DFT results

| formula | symmetry | system | method | remark | result | lab value |
|---|---|---|---|---|---|---|
| CdZn3Se4 | P-4m2 | (110) biaxial strain, ε = +0.75% | DD-r2SCANH | - | computed bandgap 2.3 eV | CdZn3Se4 (alloy, F-43m): band gap 2.46 eV (film, 15 K, photoluminescence) |
| Ba3Sr | I4/mmm | - | DFT-HSE06 | - | formation enthalpy 0.0 eV per atom | - |
| InBAl6N8 | P3m1 | - | DFT-HSE06 | - | computed E_g (direct) 2.313 eV | - |
| Al5As4Sb | Imm2 | - | PET-OMAD-S (machine-learned potential) | - | bulk modulus K 63 GPa | - |
| omega-phase zirconium | - | - | DFT-PBEsol | without LO-TO splitting | ω_max(Γ) 148 cm⁻¹ | - |
| Mg2Pd2Zn | Immm | - | DFT-PBEsol | - | formation enthalpy -0.5 eV per atom | - |
| FrLi3S2 | P-3m1 | - | BLYP+D4+SOC | without LO-TO splitting | ω_max(Γ) 668 cm⁻¹ | - |
| CsYHgF6 | P312 | +2% uniaxial deformation along [0001] | DFT-r2SCAN | - | E_strained − E_unstrained 0.364 meV/atom; uniaxial stress (tension positive) 0.262 GPa | - |
| ilmenite-type CuVO3 | R-3 | - | r2SCAN+rVV10 | doubtful: it includes the strain energy of another functional's geometry | formation enthalpy -2.0 eV per atom | - |
| La2PtAgZn4 | Amm2 | - | DFT-r2SCAN | - | ρ_calc 8.662 g/cm³; mean nearest-neighbour (NN) spacing 2.726 Å; a-axis length 7.029 Å; unit cell dimension b 4.568 Å; unit-cell edge length c 10.06 Å; average distance from the Ag site to its 9 nearest neighbors 2.850 Å | - |
| HZO (HfZrO4) | P-4m2 | at a pressure of 5 GPa | vdW-DF3-opt2 | - | atomic volume 11 A^3/atom | - |
| V2GaC | P63/mmc | - | r2SCAN+rVV10 | - | atomic volume 12 A^3/atom | - |